DFT results

## Ag3 As1 Mg2 O6 (space group #12)
r²SCANh results
calculated smallest valence-to-conduction band separation at the same k-point: 2.06 eV
calculated band gap in the presence of spin-orbit coupling: 2.04 eV
volumetric mass density: 6.29 g cm⁻³
energy relative to the most stable decomposition products: -24 meV per atom

## CaHfO3 (calcium hafnium oxide) (space group #148)
HSE06 results
calculated smallest valence-to-conduction band separation at the same k-point: 6.74 eV
calculated band gap in the presence of spin-orbit coupling: 6.66 eV

## quartz-type gallium orthoarsenate
HSE06 results
calculated smallest valence-to-conduction band separation at the same k-point: 5.49 eV

## Cu1 Sb1 Sr1 (space group #194)
HSE06 results
calculated smallest valence-to-conduction band separation at the same k-point: 0.97 eV
calculated band gap in the presence of spin-orbit coupling: 0.22 eV

## NaCa13Cm(O2)15 (space group #79)
HSE06 results
calculated smallest valence-to-conduction band separation at the same k-point: 5.22 eV

## CsRbPdTeO5 (space group Pmmn)
HSE06 results
calculated smallest valence-to-conduction band separation at the same k-point: 3.49 eV

## Ba3PO2N2H (space group P21/c)
HSE06 results
calculated smallest valence-to-conduction band separation at the same k-point: 3.69 eV
calculated band gap in the presence of spin-orbit coupling: 3.67 eV

## NaAgAl2O4 (space group P-3m1)
HSE06 results
calculated smallest valence-to-conduction band separation at the same k-point: 4.45 eV
calculated band gap in the presence of spin-orbit coupling: 3.64 eV

## As1 Li2 O6 Sb1 (space group #146)
HSE06 results
calculated smallest valence-to-conduction band separation at the same k-point: 5.45 eV

## Nb2O5 (space group I4/m)
HSE06 results
calculated smallest valence-to-conduction band separation at the same k-point: 4.02 eV
measured: Nb2O5 (orthorhombic, Pbam): band gap 3.5 eV

## Pr2Ti2O5S2 (space group I4/mmm)
HSE06 results
remark: 4f levels left out
calculated smallest valence-to-conduction band separation at the same k-point: 2.05 eV

## GaAlO3 (space group Pna21)
HSE06 results
calculated smallest valence-to-conduction band separation at the same k-point: 5.37 eV
volumetric mass density: 5.06 g cm⁻³
energy relative to the most stable decomposition products: 12 meV per atom
measured: GaAlO3 (alloy, R-3c): band gap 6.45 eV (film, XPS energy-loss onset)